Calculations on MoTiKRbN4 (Pca2_1) with r²SCAN yield a calculated direct gap E_g^dir of 1.93 eV.
Calculations on Ba2TcSi7O18 (P312) with r²SCANh yield a calculated direct gap E_g^dir of 4.76 eV, a D_calc of 3.94 g cm⁻³ and a ΔE vs. competing phases of 1 meV per atom.
With r²SCANh, we obtain for RbHf6(CN2)2F21 (Fmm2) a calculated direct gap E_g^dir of 4.63 eV, a calculated energy gap including spin-orbit interaction of 4.59 eV, a D_calc of 4.54 g cm⁻³ and a ΔE vs. competing phases of 50 meV per atom.
Calculations on Mn3Ag4O8 (P4_12_12) with r²SCAN+U yield a calculated direct gap E_g^dir of 0.99 eV and a calculated energy gap including spin-orbit interaction of 0.98 eV.
With r²SCAN+U, we obtain for Na6Fe3P4O16 (P-1) a calculated direct gap E_g^dir of 2.68 eV.
Calculations on CsGeSb (Pnma) with HSE yield a calculated direct gap E_g^dir of 2.28 eV and a calculated energy gap including spin-orbit interaction of 2.26 eV.
With HSE, we obtain for ordered In0.5Al0.5Sb (I-42d) a calculated direct gap E_g^dir of 1.34 eV.
Calculations on HgAg2P8 (P2_1/c) with r²SCAN yield a calculated direct gap E_g^dir of 1.05 eV.
With HSE, we obtain for ordered Cd0.5Zn0.5As2 (Pc) a calculated direct gap E_g^dir of 1.67 eV.
With HSE, we obtain for Ca2Nb2O7 (P21) a calculated direct gap E_g^dir of 4.70 eV, a calculated energy gap including spin-orbit interaction of 4.69 eV, a D_calc of 4.49 g cm⁻³ and a ΔE vs. competing phases of -20 meV per atom. Measurements on Ca2Nb2O7 (P21) find a density of 4.39 g/cm³. Measurements on Ca2Nb2O7 (phase not stated) find a band gap of 4.3 eV (powder).
Calculations on K6O2Se (P-31m) with HSE yield a calculated direct gap E_g^dir of 1.96 eV.
With r²SCAN, we obtain for ordered In0.5Ga0.5P (Pna2_1) a calculated direct gap E_g^dir of 1.64 eV. Experiment gives In0.5Ga0.5P (alloy, F-43m) a band gap of 1.9 eV (295 K).
Calculations on Fe3Ge2O8 (Cmce) with r²SCAN+U yield a calculated direct gap E_g^dir of 0.53 eV.
Calculations on ordered ZnTe0.8Se0.2 (P3m1) with HSE06+D3 yield a calculated direct gap E_g^dir of 1.54 eV, a calculated energy gap including spin-orbit interaction of 1.23 eV, a D_calc of 5.74 g cm⁻³ and a ΔE vs. competing phases of 24 meV per atom.
Calculations on In2TeO6 (P42/mnm) with HSE yield a calculated direct gap E_g^dir of 2.45 eV and a calculated energy gap including spin-orbit interaction of 2.46 eV.
With HSE, we obtain for BaSbO3 (Fm-3m) a calculated direct gap E_g^dir of 2.70 eV. Measurements on BaSbO3 (Fm-3m) find a smallest direct gap of 2.54 eV (breathing-distorted cubic perovskite, powder, 300 K, diffuse reflectance spectroscopy).